Computed values

Sn2TiS3Se3 [P3m1, No. 156] / N12-SX / calculated bandgap 1.0 eV
rutile tin dioxide [P4_2/mnm, No. 136], -3.6% isotropic strain within the (100) plane / HSE06 / calculated bandgap 3.4 eV [measured: unstrained SnO2 (rutile, P42/mnm): band gap 3.8 eV (powder, UV-vis-NIR diffuse reflectance)]
rhombohedral barium titanate / ωB97X / calculated bandgap 8.8 eV [measured: BaTiO3 (perovskite, P4mm): band gap 3.3 eV (approximate)]
Sn3As4 [P-43m, No. 215] / WC / calculated bandgap 0.5 eV
Ca2Au2PSb [P3m1, No. 156], under 4 GPa pressure / HSEsol+SOC / calculated bandgap 0.0 eV
CaCd2ZnS4 [R3m, No. 160], same cell size and shape as CaCd2ZnSe4 / SCAN+rVV10 / calculated bandgap 1.5 eV
Cs4Au2PAs [Amm2, No. 38] / r2SCAN / calculated bandgap 1.0 eV
MgTaVO2F8 [Cm, No. 8] / GW (G0W0@r2SCAN) / calculated bandgap 6.5 eV
CsRbLi2S2 [P4mm, No. 99] / PBEsol / calculated bandgap 2.8 eV
MgWSe4 [C2/c] / evGW0@r2SCAN / calculated bandgap 0.8 eV
scandium(III) sulfide [R-3, No. 148], under 2 GPa pressure / HSE06 / calculated bandgap 2.4 eV [measured: Sc2S3 (Fddd) at ambient pressure: band gap 2.8 eV]
TaVNbRu [P4mm, No. 99], same cell size and shape as TaVMoRu / HSEsol / calculated bandgap 0.0 eV
Rb3NbSeTe3 [R3m, No. 160] / GW (G0W0@r2SCAN) / calculated bandgap 2.7 eV
Ba3CaAu [Pm-3m, No. 221] / HSE06 / calculated bandgap 0.0 eV
YAgSe2 [P3m1], on the lattice of YAgS2 / HSE06 / calculated bandgap 2.3 eV
TiTaWAl [Imm2, No. 44] / HSEsol+SOC / calculated bandgap 0.0 eV
Tl3VSeS3 [R3m, No. 160] / HSE06 / calculated bandgap 2.6 eV
GaInAl2O6 [P-3m1] / HISS / calculated bandgap 5.8 eV
CuInSiS4 [I-4, No. 82], -1% isotropic strain within the (001) plane / revM06 / calculated bandgap 4.5 eV
Ba2Sr2Mg4SiGe3 [I4mm, No. 107] / optB88-vdW / calculated bandgap 0.0 eV
B11 TiAu, under uniaxial strain of +1.6% in the [001] direction / HISS / calculated bandgap 0.0 eV
Pd9CdIn2 [P-3m1, No. 164] / WC / calculated bandgap 0.0 eV
HgZn4Te5 [Imm2, No. 44] / optB86b-vdW+U / calculated bandgap 0.7 eV
NaAlSe2 [C2, No. 5] / PBEsol / calculated bandgap 2.7 eV
CaAg2In [Fm-3m, No. 225] / N12-SX / calculated bandgap 0.0 eV
CrAsS4 [C2/m] / MS-PBEl / calculated bandgap 0.0 eV
ThSi2-type yttrium disilicide, +3% isotropic strain within the (110) plane / HSE06 / calculated bandgap 0.0 eV [measured: unstrained YSi2 (phase not stated): band gap 0 eV (metallic, no gap)]
CsNa2H2F [Immm, No. 71] / HSE06 / calculated bandgap 3.7 eV
Ca2Ti2SnSiO10 [C2], +1.5% biaxial strain in the (010) plane / DSH / calculated bandgap 5.8 eV
BaCa3Ge8 [R32, No. 155], same cell size and shape as BaCa3Si8 / HSE06 / calculated bandgap 0.0 eV
Ru4ZrGe3 [Im-3m, No. 229] / rev-vdW-DF2 / calculated bandgap 0.0 eV
SrAl [I4/mmm, No. 139], same cell size and shape as BaAl / PBEsol / calculated bandgap 0.0 eV